## Hf2Zr2Ni3As8 in #115, Si dopant on an As site (site 3 of 4), 6.25% Si
PBEsol+DMFT results
largest lasting moment of a d shell in the paramagnet: 0.059 μB
largest instantaneous moment of a d shell: 0.978 μB

## (101)-oriented Rh3Ni4 surface in #139, 7.8 Å film
DFT-LDA results
work function: 4.6 eV

## InSb2O4Br in #123, neutral vacant Br site, 32-atom cell, from the pure elements
SevenNet-0 (machine-learned potential) results
defect formation energy: 1.3 eV

## (010)-oriented Cd4HgS3Se2 surface in #160, 8.4 Å film
r2SCAN meta-GGA results
ionization energy: 6.0 eV

## L12 Pd3Ag
SevenNet-0 (machine-learned potential) results
energy of formation: 0.0 eV/atom

## Ti2CrCo in #123, neutral vacant Co site, 32-atom cell, from the pure elements
r2SCAN meta-GGA results
defect formation energy: -0.2 eV

## La2Pd4AgSb3 in #21, Sn dopant on a Sb site (5-fold site), 1 in 9
r2SCAN+SOC results
density of states within about 0.4 eV of the Fermi level: 0.413 states/eV per atom

## MnWN2 in #194, Cr dopant on a W site, 1 in 8
HSE06 hybrid DFT results
density of states within about 0.4 eV of the Fermi level: 0.124 states/eV per atom
spin polarisation near the Fermi level: 16.91 %
largest spin moment on one atom: 4.026 μB

## Ti2Al in #139, neutral vacant Al site, 27-atom cell, Ti-rich
HSE06 hybrid DFT results
remark: doubtful: it includes the strain energy of another functional's geometry
defect formation energy: 1.1 eV

## (11-20)-oriented Fe2CoNi surface in #160, 4.9 Å film
EAM (force field) results
remark: doubtful: the cells may differ in a second way, such as a distortion that only some of them made, so their differences needn't come from the stated change
surface energy: 1.9 J/m2

## Ba3Mg2Cu2Sb4 in #164, neutral vacant Ba site (9-fold site), 44-atom cell
r2SCAN meta-GGA results
remark: doubtful: the moment doesn't fit the electron count, so bands are partly filled on this k-mesh
net spin moment of the cell: 0.652 μB
largest spin moment on one atom: 0.037 μB

## Ag2CdSiSTe3 in #1
HSE06 hybrid DFT results
volume: 29 Å³/atom

## (010)-oriented Hf4Zr2CN5 surface in #12, 14.5 Å film
SOGGA results
density of states within about 0.2 eV of the Fermi level: 0.359 states/eV per atom

## pyrite-type RhO2
DFT (PBEsol) results
calculated band gap: 0.0 eV

## Sn2TiS4Te2 in C2/m
r2SCAN+D3(BJ) results
density: 4.762 g/cm³
mean distance to the nearest neighbour: 2.579 Å
lattice constant a: 14.82 Å
lattice constant b: 3.646 Å
lattice constant c: 9.081 Å
β of the conventional cell: 108.1 °

## HfTi2Zn3 in #123, neutral Zn antisite on the Ti site, 24-atom cell, from the pure elements
optB88-vdW results
remark: doubtful: it includes the strain energy of another functional's geometry
defect formation energy: 0.5 eV

## (110)-oriented ZrFeRhGa surface in #216, 4.3 Å film
r2SCAN+SOC results
net moment: 0.4 μB/atom

## SrCoZnP in P4/nmm, (101) surface, 10.6 Å film
DFT (PBEsol) results
net moment: 0.0 μB/atom

## (11-20)-oriented RbCrSe2 surface in #160, 5.7 Å film
HSE06 hybrid DFT results
remark: doubtful: the cell's symmetry or starting geometry may have kept it from a lower structure
calculated band gap: 0.9 eV

## (100)-oriented Pb2CdS3 surface in #44, 4.2 Å film
r2SCAN meta-GGA results
electron affinity: 3.2 eV

## Sn2S3 in #148
HSE06 hybrid DFT results
calculated band gap: 1.0 eV
expt.: Sn2S3 (Pnma): band gap 1.1 eV (single crystal, XPS and inverse photoemission)

## MgSnAt4 in #12, sheet, 2 layers
HISS+SOC results
calculated smallest direct gap: 2.037 eV

## FeCo3 in #164
r2SCAN meta-GGA results
remark: doubtful
energy of formation: 0.0 eV/atom

## ScNiZn3 in #221, neutral Zn self-interstitial, 30-atom cell
r2SCAN meta-GGA results
largest shift of a host atom: 0.225 Å

## Sr2NiZn2P3 in #194, Zr dopant on a Sr site, 1 in 12
PBEsol+DMFT results
largest lasting moment of a d shell in the paramagnet: 0.169 μB
largest instantaneous moment of a d shell: 0.962 μB

## CsHfTe2 in #160
DFT (PBEsol) results
volume: 33 Å³/atom

## ZrTaN3 in #62, Ge dopant on a Ta site, 1 in 8
r2SCAN meta-GGA results
lattice constant a: 5.775 Å
lattice constant b: 3.091 Å
lattice constant c: 11.98 Å
mean distance from the doped site to its 7 nearest neighbours: 2.200 Å
change in volume per atom: -0.277 %

## Ga3Al2N3As2 in Cm
r2SCAN meta-GGA results
lattice constant a: 18.05 Å
lattice constant b: 3.482 Å
lattice constant c: 4.906 Å
density: 5.079 g/cm³
mean distance to the nearest neighbour: 2.042 Å
β of the conventional cell: 105.1 °

## (001)-oriented IrNi2 surface in #139, 15.4 Å film
DFT (PBEsol) results
density of states within about 0.2 eV of the Fermi level: 1.780 states/eV per atom

## Nb2IrRh in P4/mmm, neutral Rh-on-Ir antisite, 32-atom cell, from the pure elements
DFT (PBEsol) results
defect formation energy: 0.2 eV

## NiCu2Al in #123, Ge dopant on an Al site, 1 in 8
HISS results
density of states within about 0.4 eV of the Fermi level: 0.306 states/eV per atom

## HfTaGe in #139, Zr dopant on a Hf site, 10% Zr
optB88-vdW results
density of states within about 0.4 eV of the Fermi level: 0.487 states/eV per atom